According to r²SCAN, a (110)-oriented orthorhombic Na₂Mg₂SbAs surface (Pmma, #51) (9.0-Å-thick slab) has a valence band maximum below the vacuum level of 4.20 eV.
According to vdW-DF-cx, a 2D form of orthorhombic germanium(II) sulfide (Pnma, #62) (thickness 1 layer) has a valence band maximum below the vacuum level of 5.11 eV. Experimentally, GeS (orthorhombic (GeS-type, Pnma)) has an ionisation energy of 5.7 eV (photoemission).
At the GGA-PBE level, a (010)-oriented orthorhombic hafnium orthosilicate surface (Cmmm, #65) (6.6-Å-thick slab) shows a valence band maximum below the vacuum level of 7.25 eV.
At the LDA level, a sheet of PtPdS4 (P2/m) (2 layers) shows a valence band maximum below the vacuum level of 5.64 eV.
According to GGA-PBE, a (112̄0)-oriented rhombohedral HgInAlO₄ surface (R3m, #160) (6.7-Å-thick slab) has a valence band maximum below the vacuum level of 6.11 eV.
At the WC level, a (010)-oriented monoclinic hafnium titanate surface (P2₁/m, #11) (7.3-Å-thick slab) shows a valence band maximum below the vacuum level of 7.34 eV.
At the LDA level, a sheet of InGaSe2 (R3m) (1 layer) (remark: doubtful) shows a valence band maximum below the vacuum level of 6.23 eV.
According to HSE, the (11-20) surface of SrCeO3 (P3m1) (5.7 Å film) has a valence band maximum below the vacuum level of 5.09 eV.
At the GGA-PBEsol level, the (11-20) surface of BaZrS3 (P3m1) (8.9 Å film) shows a valence band maximum below the vacuum level of 4.39 eV.
According to GGA-PBEsol, a (100)-oriented tetragonal Cd₃Hg₂Se₅ surface (I4̄m2, #119) (8.7-Å-thick slab) has a valence band maximum below the vacuum level of 5.51 eV.
At the HSE06@PBE level, the (11-20) surface of MgZnO2 (P3m1) (8.2 Å film) shows a valence band maximum below the vacuum level of 7.21 eV.
According to HSE06@PBE, a (010)-oriented monoclinic SnGe₂SeTe₂ surface (Cm, #8) (4.2-Å-thick slab) has a valence band maximum below the vacuum level of 4.68 eV.